Calculated properties

Task: estimate the r2SCAN+U result for Fe3O2(O2)3 [R-3].
Answer: density 4.13 g/cm³ and energy above competing phases 256 meV/atom

Task: estimate the HSE06+D3 result for Rb2AgPS4 [P-1].
Answer: volume 27 Å³ per atom

Task: estimate the DFT-r2SCAN result for ScHf2N3 [P-3m1].
Answer: density 10.69 g/cm³, energy above competing phases 12 meV/atom and states at Fermi level 0.24 per eV per atom

Q: What does DFT-r2SCAN give for the Y5Ge3(0001) surface [P63/mcm]?
A: The surface energy is 1.2 J/m².

Q: What does DFT-r2SCAN give for hexagonal YGaO3 [P63cm]?
A: The shear modulus is 80 GPa and the Young's modulus is 208 GPa.

Task: estimate the Meep, on r2SCAN with the gap of HSE06 result for Sr2W2N5 [C2/m].
Answer: wire-grid extinction ratio at 365 nm 8.2 dB and wire-grid transmittance at 365 nm 82 %

Task: estimate the r2SCAN+U result for AlVO4 [P-1].
Answer: electronic permittivity 3.61, lowest optical vibration 100 cm⁻¹, highest vibration at Γ, with the longitudinal shift 1084 cm⁻¹, largest principal refractive index 1.91 and largest principal Born charge of V 4.13 e

Q: What does DFT-HSE06 give for RbCuHfSe3 [Cmcm]?
A: The net magnetic moment is 0.0 μB per atom.

Task: estimate the r2SCAN, harmonic result for zircon-type YVO4 (element: O).
Answer: root-mean-square displacement of O along one axis at 298 K by r2SCAN 0.096 Å

Q: What does anisotropic Eliashberg theory in r2SCAN give for shandite-type Rh3In2S2?
A: The superconducting temperature by anisotropic Eliashberg theory in r2SCAN, with any correction for spin-orbit coupling is 0.6 K.

Task: estimate the r2SCAN+rVV10 result for the RbK2TbV2O8(01-12) surface [P-3m1].
Answer: surface energy 0.7 J/m²

Task: estimate the DFT-r2SCAN result for AuGe [P63/mmc].
Answer: volume 20 Å³ per atom

Q: What does the bands' velocities (r2SCAN, with PBEsol's spin-orbit correction) give for Ta2Co [I4/mcm]?
A: The plasma energy in r2SCAN, with any correction for spin-orbit coupling is 3.31 eV.

Task: estimate the DFT-r2SCAN result for MgGaAl [Pnma].
Answer: calculated band gap 0.0 eV

Q: What does DFT-HSE06 give for Y2MgSe4 [Fd-3m]?
A: The calculated band gap is 2.2 eV.

Task: estimate the DFT-HSE06 result for AlN [Fm-3m].
Answer: calculated least direct gap 7.26 eV
Experimentally, AlN (F-43m) has a smallest direct gap of 5.93 eV (film, spectroscopic ellipsometry).

Task: estimate the DFT-HSE06 result for alpha-AgAlO2.
Answer: calculated band gap 2.8 eV
As measured, it has a band gap of 3.2 eV (3-layer polytype, powder, diffuse reflectance).

Task: estimate the DFT-r2SCAN result for Ru2Al3 [P-3m1].
Answer: formation energy -0.5 eV per atom

Q: What does DFT-r2SCAN give for Hf2Ni [I4/mcm]?
A: The volume is 18 Å³ per atom.
Experimentally, it has a volume of 17.95 Å³/atom (diffraction).

Task: estimate the DFT (r2SCAN) result for CuMnVO4 [Cmcm] (start: r²SCAN).
Answer: band gap of the r2SCAN run from which G0W0 starts 1.24 eV

Q: What does HSE06+D3 give for CdGa9Sb9Se [R3m]?
A: The volume is 28 Å³ per atom.

Task: estimate the Boltzmann equation in r2SCAN+rVV10 result for Mg2ZnS3 [Cmc21] (temperature: 300).
Answer: mean lattice thermal conductivity at 300 K by the Boltzmann equation in r2SCAN 13.84 W/(m K), lattice thermal conductivity in r2SCAN with dispersion forces at 300 K in the worst direction 12.45 W/(m K), ratio of the best direction's lattice thermal conductivity to the worst's at 300 K by the Boltzmann equation in r2SCAN 1.25, mean width of the phonons, as a share of their frequency, at 300 K by the Boltzmann equation in r2SCAN 0.92 % and share of the lattice thermal conductivity that is tunnelling between modes at 300 K by the Boltzmann equation in r2SCAN 1.25 %

Task: estimate the Boltzmann equation in r2SCAN, with Pt's mass set to 12 result for Gd7Pt2Te2 [Imm2] (temperature: 300, mass of: Pt, mass: 12.0) (remark: without scattering by electrons or spins; metallic, and in good metals electrons carry most of the heat; the lattice part leaves out scattering by electrons, so may be too high).
Answer: mean lattice thermal conductivity at 300 K by the Boltzmann equation in r2SCAN, with one element's mass changed 1.51 W/(m K), lattice thermal conductivity in its best direction at 300 K by the Boltzmann equation in r2SCAN, with one element's mass changed 2.15 W/(m K), lattice thermal conductivity in its worst direction at 300 K by the Boltzmann equation in r2SCAN, with one element's mass changed 1.18 W/(m K), ratio of the best direction's lattice thermal conductivity to the worst's at 300 K by the Boltzmann equation in r2SCAN, with one element's mass changed 1.82, mean lattice thermal conductivity with one isotope of each element at 300 K by the Boltzmann equation in r2SCAN, with one element's mass changed 1.52 W/(m K) and lattice thermal conductivity along a at 300 K by the Boltzmann equation in r2SCAN, with one element's mass changed 2.15 W/(m K)

Q: What does DFT-r2SCAN give for La2Pt3P [Fmmm]?
A: The net magnetic moment is 0.0 μB per atom.

Task: estimate the DFT-r2SCAN result for the CaSc4Rh5(001) surface [P4/mmm].
Answer: surface energy 1.1 J/m²

Task: estimate the DFT-r2SCAN result for the Ca4GeN4(100) surface [C2/c].
Answer: surface energy 0.8 J/m²

Task: estimate the DD-r2SCANH with spin-orbit coupling result for beta-Mg3As2.
Answer: excess of the least direct gap over the band gap by DD-r2SCANH 0.27 eV

Task: estimate the r2SCAN with independent particles and HSE06's gap, at long wavelengths result for Ca3PbS4 [Pmmm] (gap: HSE06, wavelength: 589, thickness: 500).
Answer: long-wave refractive index by independent particles 2.48 and long-wave birefringence by independent particles 0.212

Task: estimate the DFT-r2SCAN result for VFe4Co [P3m1].
Answer: net magnetic moment 1.7 μB per atom

Q: What does r2SCAN+U give for the (10-1) surface of Sr2NiUO6 [P21/c]?
A: The surface energy is 1.1 J/m².

Q: What does derived from Eliashberg theory (on r2SCAN's linear response, with PBEsol's spin-orbit correction) give for Hf2Zr2O [P4/mmm]?
A: The depairing current density without defects is 3.2 MA/cm².

Task: estimate the DFT-r2SCAN result for CdSiP2 chalcopyrite (temperature: 600, carriers: holes, doping: 19).
Answer: mobility of holes at 600 K by AMSET along the second-best axis 39 cm²/(V s), share of polar phonons in the pure crystal's scattering of holes at 600 K 93 %, rate at which polar phonons scatter holes in the pure crystal at 600 K 58.0 per ps, mobility with 10¹⁹ holes per cm³ at 600 K by AMSET 29 cm²/(V s), conductivity with 10¹⁹ holes per cm³ at 600 K by AMSET 47 S/cm and peak power factor with holes at 600 K by AMSET along the best axis 35.7 μW/(cm K²)